Simulation summary

Q: What does r2SCAN meta-GGA give for NiAs-type ScTe (+3% strain applied along the [11-20] axis) (remark: doubtful)?
A: The lattice constant c is 6.802 Å.
Experimentally, unstrained ScTe (NiAs type, P63/mmc) has a = 4.13, c = 6.749 Å.

Q: What does r2SCAN meta-GGA give for Ga<sub>2</sub>AuCuS<sub>4</sub> in I-4?
A: The density is 5.528 g/cm³, the mean distance to the nearest neighbour is 2.319 Å, the lattice constant a is 5.468 Å, the lattice constant c is 10.61 Å and the mean distance from the Ga site to its 4 nearest neighbours is 2.297 Å.

Q: What does r2SCAN meta-GGA give for hexagonal FeInO<sub>3</sub> (3 GPa) (remark: not the ground state)?
A: The lattice constant a is 3.339 Å, the lattice constant c is 12.11 Å, the density is 6.210 g/cm³ and the mean distance to the nearest neighbour is 2.006 Å.
In the lab, FeInO3 (P63/mmc) at ambient pressure shows a = 3.327, c = 12.175 Å (296 K, diffraction).

Task: estimate the PET-OMat-S (machine-learned potential) result for Al<sub>3</sub>Ga<sub>2</sub>Sb<sub>3</sub>As<sub>2</sub> in Imm2.
Answer: volume 27.3 Å³/atom